Simulation summary

## MnF [R-3m]
HSE06 results
calculated least direct gap: 2.31 eV
density: 4.00 g/cm³

## MgAuF7 [Imma, no. 74]
HSE06 results
calculated least direct gap: 3.62 eV

## Fe2NBr3 [Immm, no. 71]
r²SCAN+U+rVV10 results
calculated least direct gap: 1.43 eV

## CsBeF3 [Pnma, no. 62]
r2SCAN results
calculated least direct gap: 7.69 eV

## (C3NSCl3)2(Cl2) [P-1, no. 2]
r²SCAN+D4 results
calculated least direct gap: 3.55 eV

## K2NaS3 [Amm2, no. 38]
HSE06 results
calculated least direct gap: 2.83 eV

## sperrylite (PtAs2)
PBEsol results
calculated least direct gap: 0.97 eV

## AgCuS [Cmcm, no. 63]
HSE06 results
calculated least direct gap: 1.11 eV
lab value: AgCuS (room-temperature orthorhombic (beta), Cmc21): band gap = 0.9 eV (optical diffuse reflectance)

## As2TeSe2 [Cm, no. 8]
HSE06 results
calculated least direct gap: 1.28 eV
calculated band gap with spin-orbit coupling: 0.83 eV
lab value: As2TeSe2 (amorphous): optical gap = 1.0 eV (298 K, photon energy where absorption coefficient is about 8 cm-1, optical transmission)

## NiFe4Ti3O12 [P-1, no. 2]
r²SCAN+U results
calculated least direct gap: 1.70 eV

## CsMgAlF6 [Imma, no. 74]
r²SCAN0 results
calculated least direct gap: 10.96 eV
density: 3.97 g/cm³
energy above competing phases: -44 meV/atom

## Sr2CmTaO6 [R3, no. 146]
HSE06 results
calculated least direct gap: 4.73 eV

## LiCuBr4 [P-1]
HSE06 results
calculated least direct gap: 0.62 eV

## Ca3Co5O10 [Cm, no. 8]
r²SCAN+U results
calculated least direct gap: 1.58 eV

## Mg2SiS4 [I-42m, no. 121]
HSE06 results
calculated least direct gap: 5.05 eV

## wurtzite CdS [P6_3mc, no. 186]
r2SCAN results
calculated least direct gap: 1.60 eV
lab value: band gap = 2.4 eV (bulk)

## IrBi4TeI [C2/m, no. 12]
HSE06 results
calculated least direct gap: 0.40 eV

## double perovskite Ba2NdNbO6
HSE06 results
remark: 4f levels left out
calculated least direct gap: 4.69 eV

## Rb2CaH4 [I4/mmm, no. 139]
HSE06 results
calculated least direct gap: 4.42 eV

## P4S10 [P-1, no. 2]
r²SCAN+D4 results
calculated least direct gap: 2.74 eV

## AgAuI2 [P-42m]
HSE06 results
calculated least direct gap: 2.72 eV

## MnCr3S5Br [Cm, no. 8]
r2SCAN results
calculated least direct gap: 0.79 eV

## Sn2P2S6 [P21/c]
HSE06 results
calculated least direct gap: 2.39 eV
calculated band gap with spin-orbit coupling: 2.19 eV

## BaPbUO6 [P4/nmm, no. 129]
r2SCAN results
calculated least direct gap: 2.17 eV